Computed values

MgCdSn2O6 (R3) (+2% uniaxial strain along [1-100]) was studied in DFT (PBEsol), where its atomic volume equals 12 Å^3/atom.
orthorhombic Al3GaSb4 (Amm2, No. 38) was studied in DFT (PBEsol), where its atomic volume equals 29 Å^3/atom.
Cu2PbO2 (C2/c) was studied in r2SCAN meta-GGA, where its atomic volume equals 15 Å^3/atom. When it is measured, the volume is 15.08 Å³/atom (diffraction).
w-BN (P63mc, No. 186) (+1% biaxial strain in the (0001) plane) was studied in DFT-LDA, where its atomic volume equals 6 Å^3/atom. In the lab, unstrained BN (F-43m) shows a volume of 5.91 Å³/atom (diffraction).
tetragonal CoNi2Si6 (I4/mmm, No. 139) (at 1.5 GPa) was studied in DFT (PBEsol), where its atomic volume equals 13 Å^3/atom.
Zn2HfSnN4 (Pc) (+1.5% uniaxial strain along [010]) was studied in DFT (PBE), where its atomic volume equals 14 Å^3/atom.
Within DFT (PBE), orthorhombic O4TaW (Cmmm, No. 65) (-1% biaxial strain in the (001) plane) is found to have an atomic volume of 12 Å^3/atom.
orthorhombic Mo2Nb (Fmmm, No. 69) was studied in DFT (PBE), where its atomic volume equals 16 Å^3/atom.
Within PBE+U, rhombohedral BiMn2O6Sc (R3, No. 146) is found to have an atomic volume of 12 Å^3/atom.
Within MACE-MPA-0 (machine-learned potential), orthorhombic Ni3Sb is found to have an atomic volume of 13 Å^3/atom. In the lab, Ni3Sb (Pmmn) shows a volume of 13.02 Å³/atom (diffraction).
Within RPBE, cubic NNb (Fm-3m, No. 225) is found to have an atomic volume of 11 Å^3/atom. Experimentally, it has a volume of 10.47 Å³/atom (diffraction).
orthorhombic AlGa2Sb3 (Imm2, No. 44) was studied in DFT (PBE), where its atomic volume equals 30 Å^3/atom.
Within DFT (PBEsol), orthorhombic NbO5W (Pmc21, No. 26) is found to have an atomic volume of 17 Å^3/atom.
PbHgSeTe (P63mc) (+2.4% biaxial strain in the (0001) plane) was studied in PBE+D3(BJ), where its atomic volume equals 36 Å^3/atom.
Within DFT (PBEsol), 4H-CSi (P63mc, No. 186) (at 9 GPa) is found to have an atomic volume of 10 Å^3/atom. Measurements on CSi (R3m) at ambient pressure find a volume of 10.35 Å³/atom (diffraction).
Within DFT (PBE), rhombohedral CoMoSi4 (R-3m, No. 166) is found to have an atomic volume of 14 Å^3/atom.